Computed values

- SnMgO2 (space group P4mm), at 4 GPa: r2SCAN+D3(BJ) calculated E_gap 1.15 eV
- CsVMo2O8 (cesium vanadium molybdenum oxide) (space group P-3m1): DFT-r2SCAN calculated E_gap 0.00 eV
- Be3ZnO4 (beryllium zinc oxide) (space group I-42m): GW (G₀W₀@PBE) calculated E_gap 6.83 eV
- Zn2BiNbN4 (zinc bismuth niobium nitride) (space group Pm), +1.5% biaxial (010) strain at constant perpendicular cell length: DFT-PBEsol calculated E_gap 0.87 eV
- CaTiO2Te (space group P3m1), applied [0001]–[1-100] shear of +2.25%: DFT-PBE calculated E_gap 0.00 eV
- PbSnPAs (space group R3m): PBE+D3(BJ) calculated E_gap 0.52 eV
- InAlPAs (space group R3m): HSE06@PBE calculated E_gap 1.54 eV
- InTe-II, -3% [001] uniaxial strain, lateral dimensions fixed: PW91 calculated E_gap 0.00 eV [measured: unstrained InTe (I4/mcm): band gap 0.22 eV (polycrystal, optical absorption)]